DFT results

| Crystal | Symmetry | System | Theory | Remark | Result | experimental value |
|---|---|---|---|---|---|---|
| hexagonal SrRhP | #187 | - | DFT-r2SCAN | - | density 5.707 g/cm³; mean distance to the nearest neighbour 2.636 Å; lattice constant a 4.017 Å; lattice constant c 4.611 Å; mean distance from the Rh site to its 3 nearest neighbours 2.319 Å | - |
| trigonal Pb2SnSSe2 | #164 | - | mBJ | doubtful | mean electron mass 0.18 m_e | - |
| tetragonal Hg4S2SeTe | #82 | - | PET-MAD-S 1.6 (machine-learned potential) | without LO-TO splitting | top optical phonon 250 cm-1 | - |
| stannite Cu2HgSnSe4 | I-42m | +1.5% uniaxial strain along [110], other dimensions held | SevenNet-l3i5+D3(BJ) (machine-learned potential) | - | energy relative to the unstrained cell 1.522 meV/atom; uniaxial stress, positive in tension 1.317 GPa | - |
| tetragonal SnSe2 | #122 | in the GeSe2 lattice | DFT-HSE06 | - | calculated band gap 2.1 eV | unstrained SnSe2 (1T layered hexagonal (trigonal), P-3m1): band gap 1.0 eV (optical absorption) |
| trigonal Sr2H3Br | #164 | - | DD-RSH-CAM | - | calculated smallest direct gap 3.959 eV | - |
| tetragonal IrRhPt10 | #139 | biaxially strained by -1.5% in the (001) plane | r2SCAN+rVV10+SOC | - | density of states within about 0.4 eV of the Fermi level 1.327 states/eV per atom | - |
| hexagonal Sc3Rh2In3 | #189 | - | DFT-r2SCAN | - | energy of formation -0.8 eV/atom | - |
| W5Mo4 | C2/m | - | MACE-MPA-0 (machine-learned potential) | - | lowest optical phonon at the zone centre (negative if imaginary) 91.49 cm⁻¹ | - |
| orthorhombic HCl | - | under 1 GPa | r2SCAN+D3(BJ) | - | calculated band gap 6.4 eV | - |
| tetragonal NaAg4Cl5 | #139 | +1.5% strain applied along the [001] axis | HISS+SOC | - | calculated smallest direct gap 4.660 eV; energy relative to the unstrained cell 0.561 meV/atom; uniaxial stress, positive in tension 0.531 GPa | - |
| trigonal IrRuCu2Al4 | #156 | - | PET-OMat-S (machine-learned potential) | - | lowest optical phonon at the zone centre (negative if imaginary) 65.12 cm⁻¹ | - |
| tetragonal Sc2SbSe | #123 | - | mBEEF | - | density of states within about 0.2 eV of the Fermi level 0.466 states/eV per atom; mean Fermi velocity 5.435 10⁵ m/s | - |
| orthorhombic WTaRuNi | #47 | - | WC | - | density of states within about 0.2 eV of the Fermi level 0.714 states/eV per atom; mean Fermi velocity 4.930 10⁵ m/s | - |
| CuAu-ordered InGaP2 | - | - | DFT-r2SCAN | - | volume 23 Å³/atom | - |
| tetragonal BeCu2SnSe4 | #82 | - | r2SCAN-L | - | volume 22 Å³/atom | - |
| monoclinic Na2YAsO4 | #10 | - | DFT-PBEsol | without LO-TO splitting | top optical phonon 507 cm-1 | - |
| orthorhombic ScNiC2 | #38 | - | DFT-r2SCAN | - | density 4.984 g/cm³; mean distance to the nearest neighbour 1.776 Å; lattice constant a 3.289 Å; lattice constant b 4.436 Å; lattice constant c 5.831 Å; mean distance from the Sc site to its 14 nearest neighbours 2.647 Å | - |
| tetragonal Mg2AgGaSe4 | #121 | - | DFT-r2SCAN | - | energy of formation -1.0 eV/atom | - |
| monoclinic CuScO2 | #12 | - | PBE0 | - | calculated band gap 4.3 eV | CuScO2 (phase not stated): optical gap 3.3 eV |
| WMoSiGe3 | Amm2 | - | MS-B86bl | - | density of states within about 0.2 eV of the Fermi level 0.161 states/eV per atom | - |
| TaNbCu3Ti3 | P4mm | - | PET-OMAD-S (machine-learned potential) | - | volume 15 Å³/atom | - |
| triclinic CuAgZnSiSTe3 | #1 | biaxially strained by +1.6% in the (001) plane, cell otherwise fixed | DFT-r2SCAN | - | energy relative to the unstrained cell 4.736 meV/atom; mean in-plane stress, positive in tension 1.775 GPa | - |
| orthorhombic MgZr3 | #25 | - | MS1 | - | volume 23 Å³/atom | - |